Y3Si6N11 [P4bm]
functional: HSE06@PBE
computed E_g: 4.5 eV

calcium sulfate (CaSO4) [F-43m]
functional: PBEsol0
computed E_g: 7.5 eV

AlB2P3 [P3m1], +1% [0001] uniaxial strain, lateral dimensions fixed
functional: DFT (PBE)
remark: doubtful: the gap is so narrow that the bands may be crossed or inverted
computed E_g: 0.1 eV

NiAs-type SnCu [P63/mmc], -0.5% uniaxial strain along [0001]
functional: DFT (PBEsol)
computed E_g: 0.0 eV

ordered AlAs0.5P0.5 [R-3m]
functional: WC
computed E_g: 0.0 eV

ordered In0.8Al0.2P [R3m], +2% [0001] uniaxial strain, lateral dimensions fixed
functional: r2SCAN+rVV10
computed E_g: 1.2 eV
measured: In0.8Al0.2P (P63mc): band gap = 1.8 eV (nanostructure, 300 K, broad cathodoluminescence peak assigned to the shell)

CaMnAsBi [I4/mmm], under biaxial strain of +1.5% in the (001) plane
functional: DFT (PBE)
computed E_g: 0.0 eV

Al4TeSe2S [P31m]
functional: PBE0@PBE
computed E_g: 2.4 eV

MoTeO4 [Cmmm]
functional: WC
computed E_g: 0.0 eV

In4Se3S [P3m1], +2.4% biaxial strain in the (0001) plane
functional: r2SCAN+rVV10
computed E_g: 0.3 eV

PbHg3Se2Te2 [R3m], at the lattice parameters of PbCd3Se2Te2
functional: DFT (PBE)
computed E_g: 0.0 eV

trigonal selenium
functional: PBEsol+SOC
computed E_g: 0.9 eV
measured: band gap = 1.8 eV (298 K)

Pb2Ga2Te5 [P-3m1]
functional: r2SCAN+rVV10
computed E_g: 0.0 eV

ordered Sn0.5Si0.5O2 [Pmn21], at the lattice parameters of GeSiO4
functional: r2SCAN meta-GGA
computed E_g: 4.1 eV

AlNbO4 [Cmmm], +0.8% biaxial strain in the (010) plane
functional: DFT (PBE)
computed E_g: 1.4 eV

PbSrZr2O6 [Amm2]
functional: r2SCAN meta-GGA
computed E_g: 3.9 eV